- W4Cu3 (Fmm2): PBE density of states within about 0.2 eV of the Fermi energy 0.660 states/eV per atom
- GeScGaSe4 (I-4m2, no. 119): PBEsol density of states within about 0.2 eV of the Fermi energy 0.282 states/eV per atom
- AgCuRu2 (Pmmm, no. 47): PBE density of states within about 0.2 eV of the Fermi energy 1.252 states/eV per atom, ⟨vF⟩ 3.319 10⁵ m/s
- LiRh (P-6m2), on the lattice of LiPt: PBEsol density of states within about 0.2 eV of the Fermi energy 0.961 states/eV per atom
- GeSb2Te4 (R-3m): PBE (remark: doubtful) density of states within about 0.2 eV of the Fermi energy 0.322 states/eV per atom
- Be5Pd (F-43m, no. 216), +1% equibiaxial strain in (110), other strain components zero: PBEsol density of states within about 0.2 eV of the Fermi energy 0.151 states/eV per atom
- fluorite-type platinum dialuminide (Fm-3m, no. 225), (001) biaxial strain, ε = +1%: PBEsol density of states within about 0.2 eV of the Fermi energy 0.396 states/eV per atom, ⟨vF⟩ 9.838 10⁵ m/s, strain energy per atom 1.680 meV/atom, half-trace of the in-plane stress tensor (compression negative) 1.610 GPa
- fcc aluminum: LAK density of states within about 0.2 eV of the Fermi energy 0.336 states/eV per atom, ⟨vF⟩ 15.63 10⁵ m/s, intraband plasma frequency ωp (isotropic average) 12.36 eV, ρ0λ averaged over transport directions 5.424 10⁻¹⁶ Ω m²; vs lab value: plasma energy 14.76 eV (Drude fit to measurements, epsilon infinity taken as 1), product of resistivity and mean free path 7.6 10⁻¹⁶ Ω m² (single crystal, by Fuchs' model, residual resistivity against thickness)
- VMoN2 (P-6m2, no. 187): rSCAN density of states within about 0.2 eV of the Fermi energy 0.393 states/eV per atom, ⟨vF⟩ 3.802 10⁵ m/s
- PdNb2S3Se3 (Cm, no. 8), [010] axis strained uniaxially by -1.6%: vdW-DF2 density of states within about 0.2 eV of the Fermi energy 0.139 states/eV per atom, strain energy per atom 2.371 meV/atom, axial stress under uniaxial loading (tensile positive) -2.095 GPa
- Nb2S5 (I4/mmm), at 6 GPa: PBE density of states within about 0.2 eV of the Fermi energy 0.375 states/eV per atom
- rock-salt TiN (Fm-3m): revTPSS density of states within about 0.2 eV of the Fermi energy 0.409 states/eV per atom, ⟨vF⟩ 7.236 10⁵ m/s